How well do first-principles methods describe C8H12N4 (P-1)?

Volume: calculated: PET-OMAD-S+D3(BJ) (machine-learned potential) 9.118 Å³/atom; HSE06+D3 9.445 Å³/atom; r2SCAN+D3(BJ) 9.273 Å³/atom; PET-MAD-S 1.6+D3(BJ) (machine-learned potential) 9.471 Å³/atom; rVV10 9.197 Å³/atom; PET-OMat-S+D3(BJ) (machine-learned potential) 9.348 Å³/atom; HSE06+D3(BJ) 9.543 Å³/atom; r2SCAN+rVV10 9.184 Å³/atom | expt.: 9.86 Å³/atom (183 K, diffraction)